Formula & Symmetry & Method & Remark & Magnetization M [μ_B/atom] & experiment \\
\hline
CaBi3O7 & Pnma, No. 62 & r²SCAN+rVV10 & - & 0.00 & - \\
La3Co4Si4 & Immm, No. 71 & DFT-r2SCAN & - & 0.00 & - \\
Rb2Se2O5 & P1 & HSE06+D3 & - & 0.00 & - \\
Co13Ga3 & Amm2, No. 38 & DFT-r2SCAN & - & 1.34 & - \\
Ca3Zr2O7 & Cmc21, No. 36 & DFT-r2SCAN & - & 0.00 & - \\
Mg2InPN4 & Pmn21, No. 31 & DFT-HSE06 & - & 0.00 & - \\
Sr2OI2 & Ibam, No. 72 & r²SCAN+rVV10 & - & 0.00 & - \\
Th2SbN2 & I4/mmm, No. 139 & r²SCAN+rVV10 & - & 0.00 & - \\
ScNiSn & P-62m, No. 189 & DFT-r2SCAN & - & 0.00 & - \\
Pr2Ni2In & P4/mbm, No. 127 & DFT-r2SCAN & 4f moments left out & 0.00 & - \\
Ca3(BO3)As & P63/mmc, No. 194 & DFT-r2SCAN & - & 0.00 & - \\
Hf2ReMn3 & P63/mmc, No. 194 & DFT-r2SCAN & - & 0.00 & - \\
Hf5NiSb3 & P63/mcm, No. 193 & DFT-r2SCAN & - & 0.00 & - \\
CaAgIn4 & Cmcm, No. 63 & DFT-r2SCAN & - & 0.00 & - \\
FeCuSb & P4/nmm, No. 129 & DFT-r2SCAN & - & 0.87 & saturation moment per atom 0.5667 μB (polycrystal, 2 K, SQUID magnetometry) \\
penroseite (NiSe2) & - & DFT-r2SCAN & - & 0.00 & - \\
Sc3WO7 & C2221, No. 20 & r²SCAN+U & - & 0.00 & - \\
Pb3Bi2Po2S4 & R-3m, No. 166 & r²SCAN+rVV10 & - & 0.00 & - \\
Li3Mg8Ag & C2/m, No. 12 & DFT-r2SCAN & - & 0.00 & - \\
chalcopyrite ZnSiP2 & I-42d & DFT-r2SCAN & - & 0.00 & - \\
NdCd6 & I4/mmm, No. 139 & DFT-r2SCAN & 4f moments left out & 0.00 & - \\
Ti4Cd2O & C2/m, No. 12 & DFT-r2SCAN & - & 0.00 & - \\
LaZnPO & P4/nmm, No. 129 & DFT-HSE06 & - & 0.00 & - \\
MgHgCd2Se4 & I-42m, No. 121 & r²SCAN+rVV10 & - & 0.00 & - \\